DFT results

| Crystal | Space group | Case | Method | Remark | Result | experiment |
|---|---|---|---|---|---|---|
| Hf2TiC3 | I4/mmm | - | r²SCAN | - | volume 11.8 Å³/atom | - |
| InAlO$_{3}$ | R32 | - | GW (G0W0@PBE) | - | calculated band-gap energy 4.29 eV | - |
| CaNiZnP$_{2}$(100) surface | I$\bar{4}$m2 | 3.9 Å film | r²SCAN | - | calculated band-gap energy 0.00 eV | - |
| ordered Zr$_{0.5}$Ti$_{0.5}$Se$_{2}$ | Cmmm | - | PBEsol | - | theoretical density 5.272 g/cc; nearest-neighbor distance averaged over all atoms 2.545 angstrom; length of lattice vector a 8.870 angstrom; unit-cell parameter b 8.946 angstrom; lattice parameter c 3.612 angstrom; avg. distance from Se to its 3 NNs 2.585 angstrom | - |
| ordered Si$_{0.125}$Ge$_{0.875}$ | Amm2 | C-for-Ge substitution (site 4 of 5), 1 in 28 | r²SCAN | - | ΔE$_{sub}$ 2.16 eV | - |
| Sc$_{2}$AlN$_{3}$ | - | (10$\bar{1}$0)-cut slab, about 8 Å thick ({211} on the underlying cubic axes) | PBEsol | - | calculated E$_{g}$ (direct) 0.800 eV | - |
| ReAl$_{6}$ | Cmcm | - | PBEsol | - | density of states N(E) averaged over approximately E$_{F}$ ± 0.4 eV 0.253 states/eV per atom | - |
| ordered PdTeSe$_{0.5}$S$_{0.5}$ | P3m1 | neutral vacant Pd site (next to 6 Te), 36-atom cell | PBE+D3(BJ) | - | density of states N(E) averaged over approximately E$_{F}$ ± 0.4 eV 0.476 states/eV per atom | - |
| KMnS$_{2}$(001) surface | C2/c | 4.9 Å film | PBE | - | net magnetization 1.00 Bohr magnetons per atom | - |
| Pb2SnSe3 | P-3m1 | neutral Li interstitial, 24-atom cell, from the pure elements | PBE | doubtful: it includes the strain energy of another functional's geometry | defect formation energy -0.01 eV | - |
| PbCdSnTe$_{3}$(11$\bar{2}$0) surface | P3m1 | 4.4 Å film | r²SCAN | - | nearest-neighbor distance averaged over all atoms 2.909 angstrom; film thickness (nucleus to nucleus) 2.631 angstrom; closest atom–atom distance 2.854 angstrom | - |
| TiSiN$_{2}$O | Cc | neutral vacant O site, 40-atom cell, from the pure elements | SevenNet-l3i5 (machine-learned potential) | - | defect formation energy 6.21 eV | - |
| Mo$_{6}$IrPt | Pm$\bar{3}$ | - | PBE | - | length of lattice vector a 5.000 angstrom | - |
| Sn$_{2}$GeCSi$_{4}$O$_{16}$ | C2 | - | PBE | - | avg. distance from Ge to its 4 NNs 1.750 angstrom; avg. distance from C to its 4 NNs 1.398 angstrom | - |
| antifluorite Li$_{2}$S(110) surface | - | 6.1 Å film | HSE06 | - | calculated E$_{g}$ (direct) 4.313 eV | - |
| Ru$_{2}$Si(001) surface | Pnma | 7.4 Å film | PBEsol | - | nearest-neighbor distance averaged over all atoms 2.419 angstrom; film thickness (nucleus to nucleus) 5.870 angstrom; closest atom–atom distance 2.337 angstrom | - |
| ordered AlSb$_{0.5}$P$_{0.5}$ | P$\bar{4}$m2 | neutral Al-on-Sb antisite defect, 32-atom cell, from the pure elements | PBE | - | defect formation energy 2.27 eV | - |
| orthorhombic GeSe | - | freestanding sheet, 4 layers | HSE06@PBE | - | calculated band-gap energy 1.30 eV | GeSe (Pnma): band gap = 1.26 eV (nanostructure, 4 layers, diffuse reflectance) |
| TiPdSi$_{2}$(010) surface | Pmn2$_{1}$ | 11.4 Å film | PBE+rVV10L | - | work function 4.66 eV | - |
| Cs$_{2}$NiPd$_{2}$Se$_{4}$ | Fmmm | - | SevenNet-0 (machine-learned potential) | - | G$_{VRH}$ 6.05 GPa; Hill-averaged Young's modulus 16.04 GPa; highest phonon frequency at q = 0 for the cell used in the calculation 236.9 cm⁻¹; ΔH$_{mix}$ relative to Cs$_{2}$Ni$_{3}$Se$_{4}$ (Fmmm) and Cs$_{2}$Pd$_{3}$Se$_{4}$ (Fmmm) -3.911 meV/atom; Poisson's ratio (Voigt–Reuss–Hill average) 0.325; longitudinal sound velocity v$_{l}$ (polycrystalline) 2.093 km s⁻¹ | - |
| ordered Ga$_{0.5}$Al$_{0.5}$P(11$\bar{2}$0) surface | P3m1 | 3.9 Å film | PW91 | - | ionization potential (IP) 5.77 eV | - |
| Ag3PS4 | Pmn21 | (100) surface, 15.1 Å film | PBE+D3(BJ) | - | electron affinity χ 3.96 eV | - |
| ordered In$_{0.75}$Ga$_{0.25}$Te | I422 | - | MACE-MPA-0 (machine-learned potential) | - | highest phonon frequency at q = 0 for the cell used in the calculation 180.9 cm⁻¹ | - |
| PbSi$_{3}$C$_{3}$Sn | - | neutral Si-on-C antisite defect (site 2 of 3) in a sheet, 32-atom cell, from the pure elements | PBEsol | - | defect formation energy 2.42 eV | - |